Calculated properties

HSE06+D3 run on InSH in Pm, -1% uniaxial strain along [001] finished: volume = 22.5 Å³ per atom
CHGNet 0.3.0 (machine-learned potential) run on RhAl (rhodium aluminide) in P2₁3 finished: volume = 13.9 Å³ per atom
HSE12s run on MnNi₅ in P6̄2m (remark: doubtful) finished: volume = 13.0 Å³ per atom
LDA run on CsSbTe2 in R3m finished: volume = 37.3 Å³ per atom
HSE06 run on YCoZn4 in F-43m, at 5 GPa finished: volume = 14.8 Å³ per atom
PBEsol run on rutile MoO2 in P42/mnm, -1.5% biaxial strain in the (110) plane (remark: doubtful) finished: volume = 11.1 Å³ per atom [observed: unstrained MoO2 (P42/mnm): volume = 11.02 Å³/atom (diffraction)]
HSE06 run on Ni₃Au₆Sn₂Bi in P3m1 finished: volume = 18.3 Å³ per atom
PBEsol run on LuAg₂ in P6/mmm finished: volume = 20.0 Å³ per atom
SevenNet-0 (machine-learned potential) run on BaLaBiZrO6 in R3 finished: volume = 17.3 Å³ per atom
PBEsol run on Au₂In₄Bi in I4mm finished: volume = 23.3 Å³ per atom
PBEsol run on Pd₆Cu₂B in Fm3̄m finished: volume = 13.5 Å³ per atom
PBEsol run on ordered Ba₁.₅Sr₁.₂₅Ca₀.₂₅Mg in C2/m finished: volume = 45.8 Å³ per atom
r²SCAN run on Cs2Na2Mg4Sb3As in I4mm finished: volume = 33.3 Å³ per atom
HSE06 run on AlGa₄NP₄ in P1 finished: volume = 18.1 Å³ per atom
PBEsol run on ordered PbSe₀.₆₂₅S₀.₁₂₅Te₀.₂₅ in F222 finished: volume = 29.2 Å³ per atom
r²SCAN+D4 run on BiInS₃ in R3m finished: volume = 24.4 Å³ per atom
PBEsol run on HfSc₂PdCu₂Zn₃ in Amm2, -0.75% biaxial strain in the (001) plane finished: volume = 15.8 Å³ per atom
MACE-MPA-0 (machine-learned potential) run on ZnSnSb2 in I-42d, -3% biaxial strain in the (110) plane finished: volume = 31.2 Å³ per atom
PBEsol run on Zr₃Pd₅ in P4/mmm finished: volume = 17.1 Å³ per atom
r²SCAN run on GaAl2N2As in P3m1, +1.5% biaxial strain in the (10-10) plane finished: volume = 14.2 Å³ per atom
r²SCAN+SOC run on CoPtPd₂Si₅ in P3m1, -3% uniaxial strain along [0001] finished: volume = 15.1 Å³ per atom
HSE06+D3(BJ) run on C2H4S2 in Pna21 finished: volume = 13.8 Å³ per atom
PBEsol run on FeCoSi in Pnma, +2.4% biaxial strain in the (010) plane finished: volume = 10.8 Å³ per atom
rev-vdW-DF2 run on PbBi₄S₇ in Cm finished: volume = 26.4 Å³ per atom